Calculated properties

- Mn2Fe3Pt4Ni3 (Amm2), +3% uniaxial strain along [001]: MACE-MPA-0 (machine-learned potential) volume 13.5 Å³ per atom
- spinel Y2CdS4: DFT (r2SCAN) volume 25.4 Å³ per atom
- NiCo2Se4 (Fd-3m, #227), -2% isotropic strain within the (001) plane: PET-OMat-S (machine-learned potential) volume 16.9 Å³ per atom
- La3Sc (Imm2, #44): DFT (PBEsol) volume 31.6 Å³ per atom
- RbAgCl2 (P-3m1, #164): DFT (PBEsol) volume 26.2 Å³ per atom
- KMnH3 (Pm-3m): DFT (LDA) volume 10.2 Å³ per atom
- CaF2-type NiSi2: DFT (LDA) volume 12.8 Å³ per atom [expt.: volume = 13.17 Å³/atom (diffraction)]
- LiAlTe2 (Amm2): DFT (LDA) volume 25.0 Å³ per atom
- Nb2WTiO8 (Pm, #6): DFT (r2SCAN) volume 11.3 Å³ per atom
- RuWO5 (I4mm, #107): DFT (PBEsol) volume 16.8 Å³ per atom
- CrTiHfN3 (P3m1, #156), -2.4% uniaxial strain parallel to [0001]: DFT (PBEsol) volume 9.6 Å³ per atom
- A15 Nb3Ge (Pm-3n), -2% biaxial strain in the (110) plane: DFT (LDA) volume 15.9 Å³ per atom [expt.: unstrained Nb3Ge (Pm-3n): volume = 17.25 Å³/atom (diffraction)]
- Mn2FeCo3Ni6 (Pmm2), -0.8% biaxial strain in the (001) plane: MEAM (force field) volume 11.2 Å³ per atom
- Li2SbAsO6 (R3, #146): DFT (r2SCAN) volume 10.3 Å³ per atom
- AgBeSb (P63mc): DFT (PBEsol) volume 19.2 Å³ per atom
- Sc3InAl2N6 (Cm, #8): DFT (r2SCAN) volume 13.2 Å³ per atom
- Cd2SeTe (P-6m2, #187), pressure: 4.5 GPa: DFT (PBE) volume 24.5 Å³ per atom
- Co2Pd (P-3m1): SevenNet-l3i5 (machine-learned potential) volume 12.7 Å³ per atom
- Cu2MnSn (Ama2): PET-OMat-S (machine-learned potential) (remark: not the ground state) volume 14.9 Å³ per atom [expt.: Cu2MnSn (Fm-3m): volume = 14.72 Å³/atom (diffraction)]
- Ti6GaBSb (P-6, #174), pressure: 16 GPa: DFT (LDA) volume 13.9 Å³ per atom
- Li4Cd2SnGeS8 (Pm, #6), pressure: 1 GPa: DFT (PBEsol) volume 21.1 Å³ per atom
- HfRu2VO8 (P-4m2, #115): DFT (PBEsol) volume 12.1 Å³ per atom
- AlIn (P4/mmm), +3% uniaxial strain along [001]: DFT (PBE) volume 22.3 Å³ per atom
- CdZnTe2 (I-42d, #122): DFT (PBEsol) volume 30.7 Å³ per atom